Compound & Symmetry & Case & Method & Theoretical E$_g$ [eV] & experimental value \\
\hline
cubic perovskite lead metastannate & - & - & PBE0@PBE & 3.36 & PbSnO3 (Fd-3m): band gap 2.8 eV (powder, UV-vis diffuse reflectance) \\
BeZnS$_2$ & #156 & (0001)-plane biaxial strain: +3% & GW (G0W0 from PBE) & 4.35 & - \\
wurtzite mercury sulfide & - & uniaxially strained by -3.6% along [11$\bar{2}$0] & PBE+D3 & 0.00 & unstrained HgS (phase not stated): band gap 2.0 eV (pigment vermilion) \\
Ta$_6$WB$_7$ & #12 & - & DFT-PBEsol & 0.00 & - \\
GaTe (gallium telluride) & - & nanosheet, lattice fixed to that of GaSe & DFT-PBEsol & 0.66 & - \\
BiSbTe$_3$ & #11 & (001)-plane biaxial strain: +1% & HSE03 & 0.30 & - \\
Ru$_2$Si & #62 & - & SCAN & 0.00 & - \\
InGaO$_3$ & #161 & - & DFT (LDA) & 1.69 & InGaO3 (β-Ga2O3 type, C2/m): band gap 3.3 eV (approximate) \\
SnGeO4 & Cmmm & - & DFT (LDA) & 0.93 & - \\
Ba$_3$Al$_2$Si$_2$ & #71 & (100)-plane biaxial strain: -1.5% & DFT-PBE & 0.00 & - \\
HfSiC$_2$ & #160 & - & DFT-PBE & 0.90 & - \\
Sr$_2$TiNbO$_6$ & #123 & uniaxially strained by -1.2% along [001] & DFT-PBEsol & 0.00 & - \\
alpha-silicon nitride & #159 & -3% biaxial strain in (0001), no Poisson relaxation & HSE06@PBE & 6.50 & unstrained Si3N4 (P31c): optical gap 5.6 eV (powder, diffuse reflectance edge) \\
Ba$_3$Ti$_2$SnO$_9$ & #123 & - & DFT-PBE & 1.78 & - \\
Sr$_2$RuFeO$_6$ & #225 & - & DFT-HSE06 & 1.48 & - \\
Fe2Co2N & P4/mmm & -1.6% biaxial strain in the (001) plane & DFT-r2SCAN & 0.00 & - \\
SnZrNb$_2$S$_8$ & #156 & (0001)-plane biaxial strain: -1.6% & DFT (LDA) & 0.00 & - \\
As$_2$Se$_3$ (arsenic triselenide) & - & nanosheet, uniaxial strain ε$_{xx}$ = -1.2%, x ∥ shortest lattice vector & WC & 0.79 & - \\
LuAgS$_2$ & #141 & - & DFT-PBEsol & 0.61 & - \\
Ag2Cu2OS & Cmm2 & -3% uniaxial strain along [100], other dimensions held & B3LYP & 2.23 & - \\
ordered InAs$_{0.5}$P$_{0.5}$ & #11 & - & DFT-PBE & 0.00 & - \\
GaAlN2 & Pmn21 & - & PBE0@PBE & 4.95 & - \\
LiInHf$_2$O$_6$ & #25 & - & PBE0@PBE & 4.44 & - \\
Sn$_3$GeSi$_2$ & #156 & (10$\bar{1}$0)-plane biaxial strain: -0.5% & DFT-PBE & 0.00 & - \\
Cs2S3 & Cmc21 & +3.6% shear strain between [010] and [001] & HSE06@PBE & 2.40 & - \\
GeSSe & - & nanosheet & HSE06@PBE & 0.71 & - \\
AlBAs2 & P-6m2 & - & DFT-PBEsol & 0.00 & - \\
H$_2$CdGeO$_4$ & #6 & - & HSE06@PBE & 3.05 & - \\
Ta3WC2N2 & Cm & +2.4% biaxial strain in the (100) plane & DFT-PBEsol & 0.00 & - \\
rutile-type silica & - & - & DFT-HSE06 & 7.11 & optical gap 8.75 eV (single crystal, 290 K, optical absorption threshold) \\
InAl$_2$F$_9$ & #123 & under 1.5 GPa & DFT-PBE & 4.74 & - \\
Co$_3$Pt$_3$Ni$_2$ & #25 & - & DFT (LDA) & 0.00 & - \\